Formula, Space group, Functional, Remark, Result, observed
film of KF(100) [Fm-3m] on K2S3(010) [Cmc21], -, r2SCAN+rVV10, -, work of separation 0.357 J/m²; shortest distance across 2.58 Å; interface dipole -0.156 eV, -
ZrHf3MgCa3O12(100) surface, P41, r2SCAN, -, surface energy 1.30 J/m², -
"film of YNi2(111) [Fd-3m] on LiCl(100) [Fm-3m], lattice match 2", -, r2SCAN+rVV10, this method failed a lab check: work of separation, work of separation 0.583 J/m², -
F-43m GaSb(110) on Pnma GeSe(001), -, r2SCAN+rVV10, -, work of separation 0.384 J/m²; shortest distance across 2.49 Å; interface dipole -0.0790 eV, -
film of RbBr(100) [Fm-3m] on Sr4As2O(001) [I4/mmm], -, r2SCAN+rVV10, -, work of separation 0.634 J/m²; shortest distance across 3.11 Å; interface dipole -0.750 eV, -
film of TaAs(103) [I41md] on InF3(10-14) [R-3c], -, r2SCAN+rVV10, -, shortest distance across 1.92 Å; interface dipole -0.856 eV, -
rock-salt gadolinium mononitride, -, r2SCAN+rVV10, -, largest atomic moment 6.92 μB; magnetisation 2.68 T; size of the spin polarisation at Fermi level 100 %; lead of parallel spins over the best other order 11 meV per magnetic atom, "saturation moment per atom = 3.3 μB (0 K); GdN (Fm-3m): ordered moment = 7 μB (film, 79.4 nm, for Gd, SQUID saturation magnetisation)"
Nb2Ta2P3S, P-6m2, r2SCAN, -, bulk modulus 200 GPa, -